Simulation summary

Formula; Symmetry; System; Method; Remark; Result; measured
K2Dy4Cu4S9; C2/m, #12; -; r²SCAN+rVV10; -; "density 5.35 g/cm³; energy above competing phases 1 meV/atom"; -
Ni5Ge3; C2/c, #15; element: Ge; PBEsol, harmonic; -; root-mean-square displacement of Ge along one axis at 298 K by PBEsol 0.0826 Å; -
TiIrGe(210) surface; Pnma, #62; -; r2SCAN; -; work function 4.57 eV; -
wolframite-type scandium tantalate; -; -; G0W0@r²SCAN; -; "complexity factor of the electrons by G0W0 3.1; electron mass by G0W0, in the lightest direction 1.95 mₑ; electron mass by G0W0, in the heaviest direction 2.94 mₑ; assured complexity factor of the electrons by G0W0 2; assured density-of-states mass of the electrons by G0W0 2.54 mₑ"; -
Y2CrSbO7; Imma, #74; -; r2SCAN; -; "shear modulus 112 GPa; Young's modulus 281 GPa"; -
AgZn2InTe4; I-42m, #121; -; r²SCAN+rVV10; -; "shear modulus 18 GPa; Young's modulus 49 GPa"; -
YRu3B2; P6/mmm; -; Meep, on r²SCAN; -; "wire-grid extinction ratio at 365 nm 32.7 dB; wire-grid transmittance at 365 nm 65 %"; -
MgMoN2; P63/mmc; -; a model fitted to full electron-phonon transport (PBEsol, on bands fitted to HSE06's); -; best power factor with holes, as a mean over directions, by a model fitted to full matrix elements 19 μW/(cm K²); -
KCu4Se3; P4/mmm, #123; -; isotropic Eliashberg theory in r²SCAN; -; superconducting temperature by isotropic Eliashberg theory in r2SCAN, with any correction for spin-orbit coupling 0.0 K; -
ZrSeS2; P21/m, #11; -; r²SCAN+rVV10; -; volume 22.3 Å³/atom; -
LaYO2(O2); Cm, #8; -; strained cells' stresses (r²SCAN); -; longitudinal modulus, as AMSET was given it 218 GPa; -
Sr2Zr7O16; R-3; -; r2SCAN; -; bulk modulus 187 GPa; -
kusachiite (copper bismuthate); -; -; r2SCAN; -; magnetic moment 0.00 μB/atom; -
MgHgTe2; R3m; -; DD-r²SCANH with spin-orbit coupling; -; excess of the least direct gap over the band gap by DD-r2SCANH 0.00 eV; -
potassium telluride; Fm-3m, #225; -; r²SCAN+rVV10; -; volume 44.6 Å³/atom; volume = 45.15 Å³/atom (diffraction)
K2Cu9CdV6O26; Pm, #6; -; r²SCAN+U; without scattering by spins; "lattice thermal conductivity along a at 300 K by the Boltzmann equation in r2SCAN+U 1.39 W/(m K); lattice thermal conductivity along b at 300 K by the Boltzmann equation in r2SCAN+U 1.09 W/(m K); lattice thermal conductivity along c at 300 K by the Boltzmann equation in r2SCAN+U 0.61 W/(m K); lattice thermal conductivity in its best direction at 300 K by the Boltzmann equation in r2SCAN+U 1.39 W/(m K); mean lattice thermal conductivity with one isotope of each element at 300 K by the Boltzmann equation in r2SCAN+U 1.03 W/(m K)"; -